{"formula": "zinc monoxide", "xc": "AM05", "average volume per atom [Å³ per atom]": 11.8, "measured": "volume = 11.90 Å³/atom (298 K, diffraction)"}
{"formula": "HfTi2Si3", "sg": "Cmmm", "xc": "revPBE", "density of electronic states g(E) within roughly 0.2 eV on either side of the Fermi level [states/eV per atom]": 0.523}